Calculated properties

intermetallic Au3Cu (space group No. 139); SevenNet-0 (machine-learned potential); atomic volume: 16.7 Å³/atom; vs measured: Au3Cu (Pm-3m): volume = 15.76 Å³/atom (diffraction)
SSeW (space group No. 156), -0.75% biaxial strain in the (0001) plane; GFN1-xTB (tight binding) (remark: doubtful: it relaxed to a cell whose proportions differ from the given one's by over 8%); conduction-band effective mass: 0.60 m0
MnS6F2 (space group C2/m), -2.4% biaxial strain in the (010) plane; M11; net magnetization: 0.56 μ_B/atom
Be2Mg3Se2Te3 (space group No. 44); DFT-PBEsol; wavenumber of the lowest-lying optical phonon at the Brillouin zone centre (negative if imaginary): 24.37 cm^-1
intermetallic TaW5 (space group No. 12); HSE12s; calculated E_g: 0.00 eV
Ag2AsS3SeZn (space group No. 1); WC (remark: doubtful: the cells may differ in a second way, such as a distortion that only some of them made, so their differences needn't come from the stated change); calculated E_g: 0.00 eV
AgCuPS4 (space group No. 82), +1.5% biaxial strain in the (001) plane; DFT-PBEsol; atomic volume: 21.0 Å³/atom
intermetallic Pt2In (space group No. 194); DFT-r2SCAN; atomic volume: 16.9 Å³/atom
AsB4BiSb2 (space group No. 38), +1.6% biaxial strain in the (001) plane; PET-OMat-S (machine-learned potential); elastic strain energy: 5.489 meV per atom; mean in-plane normal stress in the tension-positive convention: 2.994 GPa
CuNb13O33 (space group C2/m); DFT-HSE06; calculated minimum direct band gap: 2.449 eV
intermetallic TiPdPb (space group No. 216); DFT-HSE06; ΔH_f: -0.44 eV/atom
Ca2LaNaSe4 (calcium lanthanum sodium selenide) (space group No. 65); DFT-r2SCAN (remark: doubtful); conduction-band effective mass: 0.48 m0